DFT results

When Cu2HfSi2 (space group I4/mmm) is calculated with r2SCAN, the shear elastic modulus is 71 GPa and the E is 186 GPa.
We ran r2SCAN on Ca2BiBr (space group I41/amd) and found that its shear elastic modulus is 16 GPa and its E is 40 GPa.
We ran r2SCAN on beta-Y2Si2O7 (space group C2/m) and found that its shear elastic modulus is 62 GPa and its E is 164 GPa. Experiment gives it a shear modulus of 65 GPa and a Young's modulus of 170 GPa.
We ran r2SCAN+rVV10 on Sn2Al2GaInZn2N8 (space group Pc) and found that its shear elastic modulus is 84 GPa and its E is 216 GPa.
We ran r2SCAN on Hf5ScLi13N12 (space group P31m) and found that its shear elastic modulus is 125 GPa and its E is 289 GPa.
We ran r2SCAN on Al4Ni3Mn (space group R-3m) and found that its shear elastic modulus is 53 GPa and its E is 141 GPa.
We ran r2SCAN+rVV10 on rock-salt YTe (space group Fm-3m) and found that its shear elastic modulus is 27 GPa and its E is 71 GPa.
When V11Hf9Si10 (space group P4) is calculated with r2SCAN, the shear elastic modulus is 69 GPa and the E is 182 GPa.
We ran r2SCAN+rVV10 on AlLa3C3 (space group Pmma) and found that its shear elastic modulus is 34 GPa and its E is 86 GPa.
We ran r2SCAN on rutile germanium oxide and found that its shear elastic modulus is 149 GPa and its E is 373 GPa. As measured, it has a shear modulus of 150 GPa (tetragonal) and a Young's modulus of 378 GPa (tetragonal, isotropic average).
When Hf2Sc5B13 (space group Pm) is calculated with r2SCAN, the shear elastic modulus is 153 GPa and the E is 362 GPa.
We ran r2SCAN on Zn4Ru3Ni9Ba7KGeAs15 (space group Pmm2) and found that its shear elastic modulus is 27 GPa and its E is 71 GPa.
We ran r2SCAN on Cu3AgI4 (space group R3m) and found that its shear elastic modulus is 12 GPa and its E is 32 GPa.
When YSbI6 (space group R3) is calculated with r2SCAN+rVV10, the shear elastic modulus is 7 GPa and the E is 18 GPa.
When Zn3Zr2 (space group I4/mmm) is calculated with r2SCAN, the shear elastic modulus is 40 GPa and the E is 106 GPa.
When Co4Ca7Na5N12 (space group Pm) is calculated with r2SCAN, the shear elastic modulus is 35 GPa and the E is 90 GPa.
We ran r2SCAN on PtNiFe (space group Cmmm) and found that its shear elastic modulus is 85 GPa and its E is 225 GPa.
When Ga6MoSc (space group Cmmm) is calculated with r2SCAN, the shear elastic modulus is 85 GPa and the E is 205 GPa.
When VAl2S4 (space group P-3m1) is calculated with r2SCAN+rVV10, the shear elastic modulus is 24 GPa and the E is 60 GPa.
We ran r2SCAN on Hf2ScCuN4 (space group P6_3/mmc) and found that its shear elastic modulus is 67 GPa and its E is 181 GPa.
When Tb3H5Se2 (space group P63/mmc) is calculated with r2SCAN, the shear elastic modulus is 64 GPa and the E is 155 GPa.
We ran r2SCAN+rVV10 on KNaS4 (space group I-42d) and found that its shear elastic modulus is 9 GPa and its E is 24 GPa.
When WCu6SiSe8 (space group F-43m) is calculated with r2SCAN+rVV10, the shear elastic modulus is 23 GPa and the E is 60 GPa.
We ran r2SCAN on Au2Ag2Ta3 (space group I4/mmm) and found that its shear elastic modulus is 56.8 GPa and its E is 153 GPa.